First-principles data

With N12, we obtain for quicklime (under biaxial strain of -0.8% in the (111) plane) (remark: without LO-TO splitting) a highest-frequency Γ mode without LO–TO splitting of 276 cm-1. Experiment gives unstrained CaO (Fm-3m) a highest zone-centre phonon of 311 cm⁻¹. Calculations on tetragonal KPbSb (space group P4/nmm, No. 129) with PBEsol yield an average DOS within approximately ±0.2 eV of the Fermi level of 0.379 states/eV per atom. Calculations on SrAg5 (space group P6/mmm) with PBEsol yield a lowest zone-center optical phonon frequency (negative if imaginary) of 49.88 cm-1. Calculations on Hg3Zn2STe4 (space group Cm) with PBEsol yield an incompressibility of 47 GPa. Calculations on rhombohedral GaAl3N4 (space group R-3m, No. 166) with PBEsol yield a lowest zone-center optical phonon frequency (negative if imaginary) of 149.8 cm-1, an average κ_L at 300 K of 19.12 W/m-K, a lattice contribution to the thermal conductivity normal to the c axis at 300 K of 23.02 W/m-K, a phonon thermal conductivity along the c-axis at 300 K of 11.32 W/m-K and a κ_l,avg (300 K, no isotope scattering) of 19.23 W/m-K. With HSE06, we obtain for Ti2CSi (space group P63/mmc) (+1% biaxial strain in the (0001) plane) (remark: without LO-TO splitting) a highest-frequency Γ mode without LO–TO splitting of 644 cm-1. Calculations on cubic Hf3ZrRu4Sb4 (space group P-43m, No. 215) with r²SCAN yield an enthalpy of formation of -0.62 eV per atom. With PBEsol, we obtain for orthorhombic BAl2PAs2 (space group Immm, No. 71) a volume of 15.6 A^3/atom. Calculations on hexagonal Hf4CuZnN2 (space group P-6m2, No. 187) with PBEsol yield an average DOS within approximately ±0.2 eV of the Fermi level of 0.604 states/eV per atom. With r²SCAN, we obtain for tetragonal Ca4Mg (space group I4/m, No. 87) a volume of 38.7 A^3/atom. Calculations on monoclinic cadmium metatantalate (space group C2/m, No. 12) with SevenNet-l3i5 (machine-learned potential) yield a VRH shear modulus G of 43.91 GPa, a Young's modulus E in the Hill approximation of 115.3 GPa, a Poisson's ratio (Voigt–Reuss–Hill average) of 0.313, a polycrystalline P-wave velocity of 4.610 km/s, a S-wave velocity of the polycrystalline material of 2.404 km/s and a θ_D^el of 333.4 K. With TASK, we obtain for rhombohedral AcRhH6 (space group R-3m, No. 166) (under biaxial strain of -3% in the (0001) plane) a calculated bandgap energy of 3.10 eV.